In the lab, Rb2LiVO4 (Cmc21) shows a volume of 17.05 Å³/atom (diffraction). Rb2LiVO4 (Cmc21) was studied in r2SCAN+rVV10, where its V/N equals 16.5 A^3/atom.

When P (Cmce) is measured, the volume is 19.03 Å³/atom (293 K, diffraction). Within optB86b-vdW, P (I4/mmm) is found to have a V/N of 15.5 A^3/atom.

Rb3Bi2Br9 (P1) was studied in r2SCAN+rVV10, where its V/N equals 36.0 A^3/atom.

Within r²SCAN, BaFe2(PO4)2 (C2) is found to have a V/N of 14.4 A^3/atom.